DFT results

With PET-OMat-S (machine-learned potential), we obtain for MoFeB8 (space group C2/m) a K0 of 258 GPa.

With PET-OMat-S (machine-learned potential), we obtain for In3Al2NP4 (space group R3m) a K0 of 74 GPa.

With LAK, we obtain for Au a K0 of 100 GPa. Measurements on Au (Fm-3m) find a bulk modulus of 172 GPa.

Calculations on ZrTi7N8 (space group P2/m) with MACE-MPA-0 (machine-learned potential) yield a K0 of 248 GPa.

With MACE-MPA-0 (machine-learned potential), we obtain for Pt10AuAlP2 (space group Pmmm) a K0 of 217 GPa.

With PET-MAD-S 1.6 (machine-learned potential), we obtain for PbPdCo2O4 (space group P2/m) a K0 of 182 GPa.

With PET-OMAD-S (machine-learned potential), we obtain for Li2Ga5 (space group P4/mbm) a K0 of 49 GPa.

Calculations on α-GeTe with WC yield a K0 of 55 GPa. Experimentally, it has a bulk modulus of 36.7 GPa (resonant ultrasound spectroscopy at room temperature).